Calculated properties

Q: What does PBE give for a Co dopant on a Cu site (Co_Cu) in cubic CaCuH3 (space group #221) (1 out of 8)?
A: The DOS near E_F (about ±0.4 eV) is 0.123 states/eV per atom.

Task: estimate the r²SCAN result for the orthorhombic CaBi2(001) surface (space group #63) (11.3 Å thick layer).
Answer: work function φ 3.9 eV

Q: What does PBEsol give for the monoclinic CuAl3(010) surface (space group #12) (8.4 Å thick layer) (remark: doubtful)?
A: The DOS near E_F (about ±0.2 eV) is 0.349 states/eV per atom.

As measured, bulk Ge2SSe (alloy, Pnma) has a band gap of 1.28 eV (optical absorption).
Task: estimate the HSE06@PBE result for a sheet of Ge2SSe (space group P21/m) (2 layers).
Answer: calculated electronic band gap 1.8 eV